Calculations on Pd3Si (Pm-3m, No. 221) with r2SCAN yield a bulk modulus B of 195 GPa.

Calculations on MnSc2Se2S2 (Imma) with r2SCAN yield a bulk modulus B of 70 GPa.

Calculations on Mn5Co3 (P4/mmm, No. 123) with r2SCAN yield a bulk modulus B of 145 GPa.

With PBEsol, we obtain for Ti6SnBi (Pm-3, No. 200) a bulk modulus B of 122 GPa.

With r2SCAN, we obtain for TiV2 (P-3m1, No. 164) a bulk modulus B of 118 GPa.

Experimentally, TaN (P-6m2) has a bulk modulus of 369 GPa (powder, synchrotron XRD in a diamond anvil cell to 41 GPa). Calculations on theta-TaN (P-6m2, No. 187) with r2SCAN yield a bulk modulus B of 361 GPa.

Calculations on YIn(AsO4)2 (I-4m2) with r2SCAN yield a bulk modulus B of 142 GPa.

Calculations on Na3InZrSiO4(PO4)2 (Cc) with r2SCAN yield a bulk modulus B of 88 GPa.